First-principles data

## MgCdZnSe3 (P3m1, No. 156), on the lattice of MgCdZnS3
PBE+D3(BJ) results
me*: 0.14 m_0

## MoPt (P-6m2, No. 187), on the lattice of MoRu
PBEsol results
calculated E_gap: 0.00 eV

## dysprosium dialuminide (DyAl2) (Fd-3m, No. 227)
CHGNet 0.3.0 (machine-learned potential) results
K0: 79 GPa

## W4C3 (R-3m, No. 166)
MACE-MPA-0 (machine-learned potential) results
ΔHf: 0.15 eV atom⁻¹

## HfZrO4 (Cmmm), -0.8% uniaxial strain along [001]
PBEsol results
remark: without LO-TO splitting
highest Γ-point phonon frequency: 786 cm^-1

## ordered Mg0.8Zn0.2S (I4/m, No. 87)
PBE results
me*: 0.40 m_0

## B1 zirconium monocarbide
SCAN results
V/N: 13.0 Å³/atom
expt.: volume = 12.98 Å³/atom (298 K, diffraction)

## Cd5BeS3Se3 (P3m1, No. 156)
r²SCAN results
remark: without LO-TO splitting
highest Γ-point phonon frequency: 595 cm^-1

## W2MoSi6 (C222, No. 21)
PET-OMAD-S (machine-learned potential) results
ΔHf: -0.45 eV atom⁻¹

## chalcopyrite AGSe (I-42d, No. 122), at 1.5 GPa
PBE results
calculated lowest direct bandgap: 0.324 eV
expt.: AgGaSe2 (chalcopyrite, I-42d) at ambient pressure: band gap = 1.8 eV (298 K)

## CsCuI3 (P63/mmc, No. 194)
LDA results
remark: doubtful: it includes the strain energy of another functional's geometry
ΔHf: -0.94 eV atom⁻¹

## Ge2ZrSnO6 (R3m, No. 160), at 9 GPa
HSE06@PBE results
calculated E_gap: 3.82 eV

## NaNiFeAs2 (I-4m2, No. 119)
PET-OMat-S (machine-learned potential) results
V/N: 17.5 Å³/atom

## NbW3Se6Te2 (Pm, No. 6), +0.8% uniaxial strain along [010]
PBE+D3(BJ) results
longest Te bond length in the first coordination shell: 2.767 angstrom
⟨ε⊥⟩: -0.136 %

## Cu2GaScSe4 (I-4)
PBEsol results
remark: doubtful
me*: 0.72 m_0

## Ba2SrTi3O9 (Cm, No. 8)
rSCAN results
calculated lowest direct bandgap: 2.776 eV